Calculated properties

[r2SCAN+rVV10] NiSe2 (Pa-3, no. 205): electronic DOS in a window of about ±0.4 eV centered on the Fermi energy = 0.606 states/eV per atom
[DFT (PBEsol)] L12 PdPt3 (remark: doubtful: the average over energy may be far from the value at the Fermi level itself, and can even change the other way): electronic DOS in a window of about ±0.4 eV centered on the Fermi energy = 1.485 states/eV per atom
[DFT (LDA)] GeHfS (P4/nmm, no. 129) (remark: doubtful): electronic DOS in a window of about ±0.4 eV centered on the Fermi energy = 0.122 states/eV per atom
[DFT (PBEsol)] body-centered cubic Ta: electronic DOS in a window of about ±0.4 eV centered on the Fermi energy = 1.273 states/eV per atom, arithmetic mean of the Voigt and Reuss shear moduli = 68.40 GPa, VRH Young's modulus = 185.0 GPa, elastic tensor component C11 = 286.4 GPa, elastic tensor component C12 = 170.9 GPa, elastic tensor component C44 = 76.58 GPa; vs experimental value: shear modulus 70 GPa, Young's modulus 186 GPa (body-centered cubic, 298 K), C11 261 GPa (bcc), C12 161 GPa (bcc, single crystal, 298 K), C44 82.55 GPa (cubic, single crystal, 298 K)
[rSCAN] ZnCdO2 (P4/mmm) (remark: doubtful): electronic DOS in a window of about ±0.4 eV centered on the Fermi energy = 0.019 states/eV per atom
[DFT (PBEsol)] B2 FeTi: electronic DOS in a window of about ±0.4 eV centered on the Fermi energy = 0.467 states/eV per atom, arithmetic mean of the Voigt and Reuss shear moduli = 102.8 GPa, VRH Young's modulus = 265.3 GPa, elastic tensor component C11 = 419.8 GPa, elastic tensor component C12 = 106.3 GPa, elastic tensor component C44 = 77.01 GPa; vs experimental value: C11 310 GPa (B2 (CsCl type), ultrasonic resonance and velocity), C12 86 GPa (B2 (CsCl type), ultrasonic resonance and velocity), C44 74.9 GPa (B2 (CsCl type), ultrasonic resonance and velocity)
[DFT (PBEsol)] hexagonal B2V: electronic DOS in a window of about ±0.4 eV centered on the Fermi energy = 0.384 states/eV per atom, arithmetic mean of the Voigt and Reuss shear moduli = 259.2 GPa, VRH Young's modulus = 603.5 GPa, elastic tensor component C11 = 714.2 GPa, elastic tensor component C12 = 122.2 GPa, elastic tensor component C13 = 132.4 GPa; vs experimental value: Young's modulus 510 GPa
[DFT (r2SCAN)] ordered Zr0.5Ti0.5N (P4/mmm, no. 123), (1+1) SL: electronic DOS in a window of about ±0.4 eV centered on the Fermi energy = 0.417 states/eV per atom, Drude ħω_p (rms average over x, y and z) = 7.747 eV, Drude plasma frequency for light polarized in the basal plane = 7.740 eV, Drude ħω_p (c-axis component) = 7.760 eV, orientationally averaged ρλ figure of merit = 6.468 10⁻¹⁶ Ω m², ρλ perpendicular to the c-axis = 6.534 10⁻¹⁶ Ω m²
[DFT (LDA)] HgLa (R-3m, no. 166): electronic DOS in a window of about ±0.4 eV centered on the Fermi energy = 1.100 states/eV per atom
[DFT (PBE)] AlB2-type TaB2 (P6/mmm) (remark: doubtful): electronic DOS in a window of about ±0.4 eV centered on the Fermi energy = 0.320 states/eV per atom
[DFT (LDA)] B8Mg3Ti (P6/mmm, no. 191): electronic DOS in a window of about ±0.4 eV centered on the Fermi energy = 0.269 states/eV per atom
[DFT (r2SCAN)] Li (Fm-3m, no. 225): electronic DOS in a window of about ±0.4 eV centered on the Fermi energy = 0.452 states/eV per atom